Calculated properties

Crystal; Symmetry; Case; Theory; Mean atomic volume [Å3/atom]; measured
tetragonal NbRuN₂; P4/mmm, no. 123; pressurized to 9 GPa; PET-MAD-S 1.6 (machine-learned potential); 10; -
wurtzite aluminum antimonide; -; -1.5% uniaxial strain parallel to [0001]; RPBE+D3; 29; unstrained AlSb (F-43m): volume 28.86 Å³/atom (diffraction)